DFT results

Q: What does r²SCAN give for AgSiF6 in P-1?
A: The density of states N(E) averaged over approximately EF ± 0.2 eV is 0.681 states/eV per atom.

Q: What does r²SCAN give for Co4RhNb in F-43m?
A: The density of states N(E) averaged over approximately EF ± 0.2 eV is 0.974 states/eV per atom, the spin polarization near the Fermi level is -55.17 % and the largest on-site spin moment is 1.911 μB.

Task: estimate the r2SCAN-L result for AgCuZn2 in I4/mmm.
Answer: density of states N(E) averaged over approximately EF ± 0.2 eV 0.258 states/eV per atom and average band velocity magnitude at EF 13.44 10⁵ m/s

Q: What does MS-PBEl give for SrZnO2 (strontium zincate) in P4/mmm?
A: The density of states N(E) averaged over approximately EF ± 0.2 eV is 0.071 states/eV per atom.

Task: estimate the r²SCAN result for LaY2Mg3 in P4/mmm.
Answer: density of states N(E) averaged over approximately EF ± 0.2 eV 1.192 states/eV per atom, polycrystalline shear modulus in the Voigt-Reuss-Hill approximation 18.98 GPa, VRH Young's modulus 48.93 GPa, elastic tensor component C11 47.86 GPa, elastic tensor component C12 33.82 GPa and elastic tensor component C13 34.41 GPa

Q: What does r2SCAN+rVV10 give for MoAl in Cm (on the lattice of VAl)?
A: The density of states N(E) averaged over approximately EF ± 0.2 eV is 0.622 states/eV per atom.

Q: What does rSCAN give for Ni2BaSi2 in C2/m?
A: The density of states N(E) averaged over approximately EF ± 0.2 eV is 0.366 states/eV per atom.

Task: estimate the PBEsol+SOC result for A15 AuV3 (+2.4% (001) biaxial strain, out-of-plane dimension fixed) (remark: doubtful: the average over energy may be far from the value at the Fermi level itself, and can even change the other way).
Answer: density of states N(E) averaged over approximately EF ± 0.2 eV 1.855 states/eV per atom

Q: What does SOGGA give for HfZr2 in P6/mmm?
A: The density of states N(E) averaged over approximately EF ± 0.2 eV is 0.762 states/eV per atom and the average band velocity magnitude at EF is 3.813 10⁵ m/s.

Q: What does LDA (VWN) give for Sn3CoRe2 in Cmmm (using the Mn2CoSn3 cell parameters) (remark: doubtful: the result may owe much to the strain of another method's geometry)?
A: The density of states N(E) averaged over approximately EF ± 0.2 eV is 1.028 states/eV per atom, the spin polarization near the Fermi level is -35.52 % and the largest on-site spin moment is 0.699 μB.

Q: What does LDA give for SnV2 in I4/mmm?
A: The density of states N(E) averaged over approximately EF ± 0.2 eV is 0.631 states/eV per atom and the average band velocity magnitude at EF is 3.532 10⁵ m/s.

Task: estimate the r²SCAN result for CmNi2 in Fd-3m.
Answer: density of states N(E) averaged over approximately EF ± 0.2 eV 0.447 states/eV per atom and largest on-site spin moment 6.697 μB

Task: estimate the HISS+SOC result for Hf3ZrC2N2 in Cmmm.
Answer: density of states N(E) averaged over approximately EF ± 0.2 eV 0.197 states/eV per atom

Task: estimate the r²SCAN result for Ti4N3 in Cmmm (-2.25% uniaxial strain along [010]).
Answer: density of states N(E) averaged over approximately EF ± 0.2 eV 0.484 states/eV per atom, energy difference ΔE with respect to the unstrained lattice 5.149 meV per atom and uniaxial stress (tension positive) -7.093 GPa

Q: What does LDA give for PdLuSi in P63/mmc (remark: doubtful)?
A: The density of states N(E) averaged over approximately EF ± 0.2 eV is 0.646 states/eV per atom.

Q: What does BLYP give for Ga2PtRhTi2 in P-6m2 ((0001)-plane biaxial strain: +1.6%)?
A: The density of states N(E) averaged over approximately EF ± 0.2 eV is 0.590 states/eV per atom, the energy difference ΔE with respect to the unstrained lattice is 6.333 meV per atom and the average in-plane stress (σxx + σyy)/2 (tensile > 0) is 3.975 GPa.

Task: estimate the r²SCAN result for Pd5Mg in Cmmm (P = 1.5 GPa).
Answer: density of states N(E) averaged over approximately EF ± 0.2 eV 0.953 states/eV per atom

Task: estimate the HISS+SOC result for AlAu2Zn in P4/mmm.
Answer: density of states N(E) averaged over approximately EF ± 0.2 eV 0.174 states/eV per atom and average band velocity magnitude at EF 14.06 10⁵ m/s

Task: estimate the LDA result for LaFeO3 in Imma.
Answer: density of states N(E) averaged over approximately EF ± 0.2 eV 0.493 states/eV per atom, spin polarization near the Fermi level -60.59 % and largest on-site spin moment 2.848 μB
When LaFeO3 (Pnma) is measured, the ordered moment is 4.6 μB (for Fe).

Task: estimate the PBEsol result for L10 CoPt in P4/mmm (-2% uniaxial strain along [001]).
Answer: density of states N(E) averaged over approximately EF ± 0.2 eV 1.138 states/eV per atom, average band velocity magnitude at EF 3.858 10⁵ m/s, spin polarization near the Fermi level -61.55 %, largest on-site spin moment 1.860 μB, energy difference ΔE with respect to the unstrained lattice 4.026 meV per atom and uniaxial stress (tension positive) -4.626 GPa
In the lab, CoPt (P4/mmm) shows an ordered moment of 1.7 μB (for Co, on a powder).

Task: estimate the LDA result for Ta4Ti2C3 in P3m1.
Answer: density of states N(E) averaged over approximately EF ± 0.2 eV 0.744 states/eV per atom

Task: estimate the PBEsol result for CdCu4Sc in F-43m ((110)-plane biaxial strain: +1.2%).
Answer: density of states N(E) averaged over approximately EF ± 0.2 eV 0.505 states/eV per atom, energy difference ΔE with respect to the unstrained lattice 3.026 meV per atom and average in-plane stress (σxx + σyy)/2 (tensile > 0) 2.806 GPa

Task: estimate the PBEsol result for InPtTi6 in Pm-3.
Answer: density of states N(E) averaged over approximately EF ± 0.2 eV 1.210 states/eV per atom, polycrystalline shear modulus in the Voigt-Reuss-Hill approximation 61.33 GPa, VRH Young's modulus 160.9 GPa, elastic tensor component C11 245.2 GPa, elastic tensor component C12 90.89 GPa and elastic tensor component C44 52.58 GPa

Q: What does rSCAN give for Al2Pt3Sc in P4/mmm (using the ScIr3Al2 cell parameters)?
A: The density of states N(E) averaged over approximately EF ± 0.2 eV is 0.373 states/eV per atom.